Computed values

Task: estimate the PET-MAD-S 1.6 (machine-learned potential) result for a free-standing 2D crystal of WSSe.
Answer: E_f -0.77 eV per atom

Q: What does GGA-PBE give for zinc telluride (+1.6% uniaxial strain along [001]) (remark: doubtful)?
A: The average high-frequency dielectric constant is 9.169.
Measurements on unstrained ZnTe (F-43m) find an electronic permittivity of 7.28 (300 K).

Task: estimate the PBE+D3(BJ) result for monoclinic BiSb3SeTe5 in Cm, monoclinic (-4.5% biaxial strain in the (100) plane).
Answer: atomic volume 29.7 Å3/atom

Q: What does MACE-MPA-0 (machine-learned potential) give for orthorhombic TiTaO4 in Cmmm, orthorhombic?
A: The E_f is -3.02 eV per atom.

Q: What does GGA-PBEsol give for rutile WO2 in P42/mnm?
A: The E_f is -2.02 eV per atom.
When WO2 (P21/c) is measured, the formation enthalpy is -590 kJ/mol (298 K).

Task: estimate the PBE0@PBE result for a sheet of W2Se3Te (+1.5% uniaxial strain in its plane, at right angles to a shortest lattice vector).
Answer: theoretical band gap Eg 2.44 eV

Q: What does GGA-PBE give for orthorhombic ScSr2TaO6 in Pmm2, orthorhombic?
A: The theoretical band gap Eg is 1.49 eV.

Q: What does rev-vdW-DF2 give for orthorhombic MoReS3Se in Pmm2, orthorhombic (+1.6% uniaxial strain along [010])?
A: The electronic DOS in a window of about ±0.4 eV centered on the Fermi energy is 0.434 states/eV per atom, the strain energy is 0.546 meV per atom and the tension-positive uniaxial stress is 0.686 GPa.

Q: What does r²SCAN+D3(BJ) give for monoclinic ScIn2AlO6 in Cm, monoclinic?
A: The atomic volume is 11.7 Å3/atom.

Q: What does MACE-MPA-0+D3(BJ) (machine-learned potential) give for rhombohedral Y2Sc2AlN5 in R-3m, rhombohedral (remark: without LO-TO splitting)?
A: The highest Γ-point phonon frequency is 644 cm-1.

Q: What does r²SCAN give for trigonal ordered Hf1.5Zr0.5NbN3 in P3m1, trigonal (+1.2% biaxial strain in the (0001) plane)?
A: The theoretical band gap Eg is 0.00 eV.

Task: estimate the HSE result for tetragonal ordered Ga0.5Al0.5As in P-4m2, tetragonal.
Answer: theoretical band gap Eg 1.87 eV

Task: estimate the SevenNet-l3i5 (machine-learned potential) result for cubic LiCuMn4S8 in F-43m, cubic.
Answer: atomic volume 16.6 Å3/atom

Task: estimate the PBE+U result for monoclinic Gd2CoGe2 in C2/m, monoclinic.
Answer: E_f -0.70 eV per atom

Q: What does GGA-PBE give for rhombohedral ordered InP0.5Sb0.5 in R3m, rhombohedral (+2.4% uniaxial strain along [1-100])?
A: The strain averaged over the two transverse directions is -0.629 %.

Q: What does GGA-PBEsol give for Ca2CrNiO6 in P4/mmm (remark: doubtful)?
A: The largest single-site spin moment (m_max) is 0.736 Bohr magnetons.

Q: What does HSE give for a sheet of HfSeTe (+1.2% biaxial strain in its plane)?
A: The electron affinity is 4.80 eV.

Q: What does RPBE give for monoclinic ordered Sn0.25Si0.25Ge0.5O2 in C2/m, monoclinic (C2/m order with 67% unlike pairs) (remark: doubtful: it includes the strain energy of another functional's geometry)?
A: The total energy with respect to the P-1-ordered phase is -15.15 meV per atom.

Q: What does GGA-PBEsol give for orthorhombic strontium stannate in Imma, orthorhombic?
A: The lattice parameter along the a axis is 5.718 angstrom, the unit-cell edge length b is 8.055 angstrom, the lattice parameter c is 5.773 angstrom, the density ρ is 6.353 g/cm^3, the average nearest-neighbor distance is 2.147 angstrom and the smallest first-neighbour distance of strontium is 2.480 angstrom.
Experiment gives SrSnO3 (perovskite, Pnma) a density of 6.434 g/cm³ (from unit-cell volume).

Q: What does PBE0@PBE give for monoclinic ordered AlP0.5As0.25Sb0.25 in Cm, monoclinic (+3% uniaxial strain along [010], other dimensions held)?
A: The theoretical band gap Eg is 2.19 eV.

Task: estimate the GFN1-xTB (tight binding) result for monoclinic ordered Ge0.1875Si0.8125 in Cm, monoclinic (+1% uniaxial strain along [100]).
Answer: atomic volume 22.5 Å3/atom

Q: What does PET-MAD-S 1.6 (machine-learned potential) give for rhombohedral InBAsSb in R3m, rhombohedral?
A: The atomic volume is 22.3 Å3/atom.

Q: What does PBE+U give for hexagonal RbGe3VO9 in P-6c2, hexagonal?
A: The atomic volume is 15.4 Å3/atom.

Task: estimate the PBEsol+D3(BJ) result for InGaAlN3 in Cc.
Answer: theoretical band gap Eg 1.31 eV

Q: What does GGA-PBEsol give for orthorhombic HfWCo2Si2 in Pmc2_1, orthorhombic?
A: The electronic DOS in a window of about ±0.4 eV centered on the Fermi energy is 0.530 states/eV per atom.

Q: What does GGA-PBE give for a free-standing 2D crystal of SnGe5S3Se3?
A: The hole effective mass (harmonic mean over directions) is 0.174 mₑ.

Task: estimate the GW (G0W0 from PBE) result for w-boron arsenide (+2.4% biaxial strain in the (0001) plane, other dimensions held).
Answer: theoretical band gap Eg 1.62 eV
Experiment gives unstrained BAs (zincblende, F-43m) a band gap of 1.83 eV (single crystal, UV-Vis transmission).

Task: estimate the GGA-PBEsol result for cubic ordered Cd0.5Hg0.5Co2O4 in F-43m, cubic (remark: doubtful).
Answer: hole effective mass (harmonic mean over directions) 5.373 mₑ

Q: What does GGA-PBEsol give for tetragonal ordered Sc0.5In0.25Al0.25N in I-4m2, tetragonal (-0.8% biaxial strain in the (100) plane)?
A: The min. optical phonon freq. at Γ (imag. as negative) is -149.1 cm-1, the average high-frequency dielectric constant is 8.538 and the static refractive index n(0) averaged over directions is 2.922.

Task: estimate the SevenNet-0 (machine-learned potential) result for monoclinic ordered PtGe0.125Si0.875 in Pm, monoclinic (+1.2% biaxial strain in the (001) plane).
Answer: strain energy 1.717 meV per atom and mean in-plane stress (negative in compression) 1.439 GPa

Q: What does HSE give for hexagonal titanium orthosilicate in P-6m2, hexagonal?
A: The theoretical band gap Eg is 5.59 eV.

Q: What does PET-OMat-S+D3(BJ) (machine-learned potential) give for trigonal ordered W0.5Mo0.5S1.5Se0.5 in P3m1, trigonal?
A: The atomic volume is 18.1 Å3/atom.